DFT results

At the BLYP level, silver aluminium oxide(110) surface (space group I-42d, tetragonal) (7.0 Å thick film) shows an electron affinity χ of 4.19 eV. At the HSE06 hybrid DFT level, Sr2Bi2O2S3 (space group C2/m, monoclinic) shows a calculated widest gap in the density of states around E_F of 2.103 eV and a calculated energy of the lowest unoccupied state relative to the highest occupied state of 2.103 eV. According to PBEsol+D3(BJ), a neutral S vacancy (site 1 of 2) in Sb6S2Se4Te3 (space group P1) (30-atom cell, from the pure elements) (remark: doubtful: it includes the strain energy of another functional's geometry) has a defect formation energy of 2.97 eV. At the TPSSh level, a neutral As vacancy in CsAsH2 (space group Cm) (48-atom cell) shows a maximum site-projected spin moment of 0.015 μB. According to r2SCAN meta-GGA, neutral V_Ta (site 1 of 3) in HfTa5W6 (space group C2/m, monoclinic) (vs. pure elements, 24 atoms/cell) has a defect formation energy of 5.27 eV. At the DFT (PBEsol) level, Ca2SnTe3 (space group P-3m1, trigonal) (remark: without LO-TO splitting) shows a top zone-centre optical mode of 214 cm⁻¹. According to PET-OMat-S (machine-learned potential), CaAuZn3 (space group I4mm, tetragonal) has a G_Hill of 12.53 GPa, a Hill-averaged Young's modulus of 35.10 GPa, an elastic stiffness c11 of 62.86 GPa, an elastic stiffness c12 of 51.17 GPa, an elastic stiffness c13 of 58.32 GPa and an elastic stiffness c33 of 85.79 GPa. According to r2SCAN-L, Nb substituting for Ti (site 1 of 5) in TiAl (space group P3m1) (1 in 20) has an average DOS within approximately ±0.4 eV of the Fermi level of 0.875 states/eV per atom. At the HSE06 hybrid DFT level, ordered Cd0.5Hg0.5Te(11-20) surface (space group P3m1, trigonal) (9.2 Å thick film) shows a mean NN distance of 2.779 Å, a z_max − z_min of the slab's atomic positions of 7.365 Å and a shortest nearest-neighbor distance of 2.753 Å. According to HSE06 hybrid DFT, the (110) surface of MnCu2In (space group Fm-3m) (8.6 Å film) has a calculated bandgap of 0.00 eV. According to SG4, Sc3Ir2Zn(110) surface (space group P4/mmm, tetragonal) (4.5 Å thick film) has a work function φ of 3.49 eV. At the HSE06 hybrid DFT level, Hg substituting for In in Ni3AuInBi (space group P3m1) (1 in 6) (remark: doubtful: it includes the strain energy of another functional's geometry) shows a substitution energy of 0.75 eV. At the BLYP level, S substituting for O (5-fold site) in RbLiCrO4 (space group P63) (1 in 24) shows a calculated widest gap in the density of states around E_F of 2.209 eV and a calculated energy of the lowest unoccupied state relative to the highest occupied state of 2.209 eV. According to MACE-MPA-0 (machine-learned potential), Ag_Cu in LaYPdCu (space group F-43m, cubic) (sublattice concentration 1/8) has a substitution energy of -0.20 eV. At the r2SCAN meta-GGA level, Sc4BiSb2 (space group I-42d, tetragonal) shows a cell length a of 8.770 Å and a lattice constant c of 8.707 Å. At the SevenNet-l3i5 (machine-learned potential) level, CdSnZnO3(010) surface (space group P21/m, monoclinic) (4.4 Å thick film) shows a surface energy σ of 0.39 J/m^2. At the mBEEF level, Sr2CdO3 (space group Immm, orthorhombic) shows an atomic volume of 16.8 Å³/atom. At the r2SCAN+rVV10 level, NiAuSn4(001) surface (space group P21/c, monoclinic) (13.2 Å thick film) shows a work function φ of 4.49 eV. At the DFT-LDA level, a sheet of Ga2S2Te (space group R-3m, rhombohedral) (1-layer slab) shows an average DOS within approximately ±0.2 eV of the Fermi level of 0.257 states/eV per atom. At the HISS level, Li2ZnSnS4 (space group Pc) shows a calculated widest gap in the density of states around E_F of 4.045 eV and a calculated energy of the lowest unoccupied state relative to the highest occupied state of 4.045 eV. Experimentally, Li2ZnSnS4 (Pc) has a band gap of 2.87 eV (powder, diffuse reflectance). According to HISS, Co2PdCu3Sn2 (space group Fmmm, orthorhombic) has a calculated bandgap of 0.00 eV. According to rVV10, P_S (site 4 of 4) in MnSb2S4 (space group P-1, triclinic) (sublattice concentration 1/16) (remark: not the ground state) has a total spin moment per cell of 19 μB and a maximum site-projected spin moment of 4.250 μB. According to PET-MAD-S 1.6 (machine-learned potential), neutral V_In in Sc3Pt4In (space group R-3m, rhombohedral) (vs. pure elements, 32 atoms/cell) has a defect formation energy of 1.96 eV. At the DFT (PBEsol) level, MnCoGe(10-10) surface (space group P63/mmc, hexagonal) (3.5 Å thick film) shows a mean NN distance of 2.361 Å, a z_max − z_min of the slab's atomic positions of 2.733 Å and a shortest nearest-neighbor distance of 2.287 Å.